DFT results

DFT (r2SCAN) gives NiGe in P213 (at the lattice parameters of RhGe) (remark: doubtful: the average over energy may be far from the value at the Fermi level itself, and can even change the other way) a D(E) averaged from about 0.2 eV below to about 0.2 eV above EF of 0.470 states/eV per atom.

DFT (r2SCAN) gives YHf2B6 in P6/mmm a ΔHf of -0.90 eV per atom.

DFT-LDA gives Ta2ZnC in R-3m a volume of 13.6 Å^3/atom.

HSEsol predicts that tetragonal Fe2B in I4/mcm has a volume of 9.2 Å^3/atom. As measured, Fe2B (I4/mcm) has a volume of 9.24 Å³/atom (diffraction).

DFT (PBEsol) gives TaNbPd3 in Cmcm a D(E) averaged from about 0.2 eV below to about 0.2 eV above EF of 0.673 states/eV per atom, a G_Hill of 79.40 GPa, an isotropic Young's modulus in the Voigt–Reuss–Hill (VRH) scheme of 211.7 GPa, a Poisson's ratio from the Hill-averaged bulk and shear moduli of 0.333, an isotropic aggregate VP of 5.004 km/s and a transverse acoustic velocity vT in polycrystalline form of 2.503 km/s.

HISS predicts that HfSiCSn in P3m1 has a calculated band gap of 0.00 eV.

DFT (r2SCAN) predicts that Ta3VCr8 in P-4m2 has a ΔHf of 0.11 eV per atom.

mBJ gives KTl2InF4 in Pm a calculated band gap of 2.80 eV.

MS-PBEl predicts that Hf2Mo2C3N in Pmmm has a volume of 11.3 Å^3/atom.

DFT (r2SCAN) predicts that Zr3V3C5N in P4/mmm has a volume of 11.2 Å^3/atom.

DFT (PBEsol) predicts that BiSbV2O8 in P2 (+3% biaxial strain in the (100) plane) has a min. optical phonon freq. at Γ (imag. as negative) of 18.39 1/cm, an average high-frequency dielectric constant of 4.526 and a n_avg (long-wavelength limit, mean over directions) of 2.127.

r2SCAN+rVV10 gives PbTi4O9 in C2 an electron band mass of 4.02 m0.